6H-SiC in P63mc, started as P63mc (form 2) by DFT-PBEsol -> volume 10.5 Å3/atom [measured: volume 10.36 Å³/atom (6-layer polytype, diffraction)]
ordered Sc0.5Ga0.5BN2 in No. 111, +1.6% uniaxial strain along [110] by DFT-PBE -> average electron effective mass 1.00 m_0
HfMoC2 in No. 166 by DFT (LDA) -> volume 10.9 Å3/atom
TaNb3As2P2 in Pmm2 by PET-OMat-S (machine-learned potential) -> lowest optical phonon frequency at Γ (imaginary shown as negative) 74.26 cm-1
half-Heusler HfCoBi by DFT (LDA) -> lowest optical phonon frequency at Γ (imaginary shown as negative) 154.8 cm-1
ordered GeZr0.5Ti0.5O3 in No. 160 by DFT-PBEsol -> hole effective mass (harmonic mean over directions) 1.394 m_0, ΔE relative to Pmm2 -111.2 meV per atom
α-MnS in Fm-3m by DFT-r2SCAN (remark: not the ground state) -> volume 17.8 Å3/atom [measured: volume 17.82 Å³/atom (diffraction)]
SiO2 in No. 5 by DFT-PBEsol (remark: doubtful) -> hole effective mass (harmonic mean over directions) 4.645 m_0
CuP2SbSe6 in P-31c by PBE+D3(BJ) -> average electron effective mass 0.13 m_0
GaAlNP in Cm by HSE06@PBE -> calculated minimum direct band gap 1.018 eV
ordered AlTe0.5Se0.25S0.25 in No. 156, -1.5% biaxial strain in the (0001) plane by PBE+D3(BJ) -> volume 26.0 Å3/atom
H2TaSbS6 in R3 by PBE+D3(BJ) -> volume 17.5 Å3/atom
Ba2TiSnO6 in No. 25 by GW (G₀W₀@PBEsol) -> calculated minimum direct band gap 3.672 eV
SrCaSn2O6 in P4/mmm by DFT-PBE -> volume 13.6 Å3/atom
G-phase Ti6Ni16Ge7, +3.6% biaxial strain in the (110) plane by PET-MAD-S 1.6 (machine-learned potential) -> strain energy per atom 28.35 meV per atom, half-trace of the in-plane stress tensor (compression negative) 9.596 GPa
zinc-blende AlP in No. 216 by PBEsol+D3(BJ) (remark: without LO-TO splitting) -> top zone-centre optical mode 447 cm-1 [measured: zone-centre TO phonon 54.6 meV (300 K)]
cubic BaTiO3 by GW (G₀W₀@PBE) -> calculated Eg 3.09 eV [measured: band gap 3.41 eV (thermal gap from high-temperature equilibrium conductivity (above 600 C), conductivity minimum vs PO2)]
InSe, two-dimensional (2D) nanosheet, +2% biaxial strain in its plane by DFT-r2SCAN -> ionization energy 5.67 eV
rock-salt RbBr in Fm-3m by DFT-PBE (remark: without LO-TO splitting) -> top zone-centre optical mode 76 cm-1 [measured: RbBr (Fm-3m): highest zone-centre phonon 88 cm⁻¹ (film, far-infrared transmission)]
MoTe2, two-dimensional (2D) nanosheet by LDA (VWN) -> calculated Eg 1.08 eV
CoCu3 in No. 166, -4.5% biaxial strain in the (11-20) plane by LAK -> density of states within about 0.2 eV of the Fermi energy 0.446 states/eV per atom, ⟨vF⟩ 5.610 10⁵ m/s, DOS spin polarization near EF -42.45 %, largest atomic spin magnetic moment 1.944 μB
IrCu5 in No. 166 by DFT-PBE -> formation energy per atom 0.39 eV/atom
α-PbO2 in No. 60, +2% biaxial strain in the (100) plane, other dimensions held by PET-OMAD-S+D3(BJ) (machine-learned potential) -> strain energy per atom 6.508 meV per atom, half-trace of the in-plane stress tensor (compression negative) 3.831 GPa
Ge2HfN4 in No. 6 by DFT-PBEsol -> calculated minimum direct band gap 1.694 eV